{"compound": "rock-salt RbCl", "space_group": "Fm-3m", "method": "LDA", "average volume per atom [A^3/atom]": 32.4, "measured": "volume 35.63 Å³/atom (diffraction)"}
{"compound": "Hf3Ti2SiC6", "space_group": "P31m", "method": "LDA", "remark": "doubtful: the cell and its end members may not have kept one structure", "ΔE_mix vs. P3m1 HfSiC2 and P3m1 HfTiC2 [meV per atom]": 42.86}
{"compound": "Li2Sn5", "space_group": "P4/mbm", "system": "In substituting for Li (In_Li), substituted fraction x = 1/8", "method": "PBEsol", "remark": "doubtful", "ΔE_sub [eV]": 1.16}
{"compound": "Ag2Al5", "space_group": "R-3m", "method": "SevenNet-0 (machine-learned potential)", "lowest q = 0 optical phonon frequency ν_opt (minus sign if imaginary) [cm⁻¹]": 43.13}
{"compound": "AsSbS3", "space_group": "C2/m", "method": "LDA", "shear modulus (VRH average) [GPa]": 15.70, "Hill Young's modulus EH [GPa]": 40.41, "highest zone-center phonon frequency of the computed cell [cm⁻¹]": 334.2, "Poisson's ratio (Voigt–Reuss–Hill average)": 0.287}
{"compound": "CoNiO4", "space_group": "P2/m", "system": "2D form, 3 monolayers", "method": "LDA", "net spin moment [μ_B/atom]": 0.16}
{"compound": "indium monobismuthide", "space_group": "P4/nmm", "system": "(100) surface plane, thickness t = 7.4 Å", "method": "PBEsol", "remark": "doubtful: it includes the strain energy of another functional's geometry", "γ_surf [J/m2]": 0.49}
{"compound": "HfZrSe4", "system": "neutral Zr-on-Hf antisite in a sheet, 36-atom cell, from the pure elements", "method": "SevenNet-l3i5 (machine-learned potential)", "formation energy [eV]": 0.06}